MoAl in Cmmm, on the lattice of NbAl by MS1 -> average DOS within approximately ±0.2 eV of the Fermi level 0.764 states/eV per atom, average electron speed at the Fermi level 5.795 10⁵ m/s
LiNbO3-type MgTiO3 in R3c by PBEsol -> static relative permittivity 24; vs experiment: MgTiO3 (R-3): static permittivity 16
trigonal CuIr2 in P-3m1, #164 by HSE06 -> elastic constant C13 144.4 GPa, elastic constant C33 448.9 GPa, elastic constant C44 93.72 GPa, Poisson's ratio νH in the Hill approximation 0.287, polycrystalline longitudinal sound velocity 5.052 km/s, shear sound speed (polycrystalline) 2.762 km/s
HfTaSeTe3 in P1 by HSE06+D3(BJ) -> average DOS within approximately ±0.4 eV of the Fermi level 0.383 states/eV per atom
SiP in C2/m, +1.5% uniaxial strain along [010] by LC-ωPBE -> calculated band gap 5.8 eV; vs experiment: unstrained SiP (Cmc21): band gap 1.71 eV
wurtzite InAs in P63mc, -1.5% biaxial strain in the (0001) plane by HSE06 -> calculated band gap 0.5 eV; vs experiment: InAs (wurtzite, P63mc): band gap 0.44 eV (nanostructure, 300 K, polarized photocurrent spectroscopy)
trigonal TiNbCN in P-3m1, #164 by PBEsol -> average DOS within approximately ±0.2 eV of the Fermi level 0.396 states/eV per atom, Hill-averaged shear modulus GH 172.6 GPa, Young's modulus (Voigt–Reuss–Hill average) 430.8 GPa, elastic constant C11 517.8 GPa, elastic constant C12 152.4 GPa, elastic constant C13 140.6 GPa; vs experiment: TiNbCN (alloy, Fm-3m): Young's modulus 460 GPa (sound velocity)
gupeiite (Fe3Si), -0.8% [001] uniaxial strain by LDA (VWN) -> average DOS within approximately ±0.2 eV of the Fermi level 0.922 states/eV per atom, average electron speed at the Fermi level 2.152 10⁵ m/s, electron spin polarization in an energy window around EF 2.41 %, max. atomic spin moment ms 2.491 μB; vs experiment: unstrained Fe3Si (DO3 ordered, Fm-3m): ordered moment 1.35 μB (for Fe, polarized neutron diffraction)
monoclinic SnGe3S8 in C2/m, #12 by HSE06+D3(BJ) (remark: doubtful) -> electron band mass 0.39 m_0
monoclinic Mg3Te2S in Cc, #9 by HSE06 -> calculated band gap 3.2 eV
monoclinic CaCoS2O8 in C2/m, #12 by r²SCAN -> minimum optical phonon frequency ω_min at the Γ point (imaginary modes negative) -44.08 cm^-1
ZnO in P3m1 by PET-OMat-S (machine-learned potential) -> volume per atom 12 Å³/atom; vs experiment: ZnO (P63mc): volume 11.90 Å³/atom (293 K, diffraction)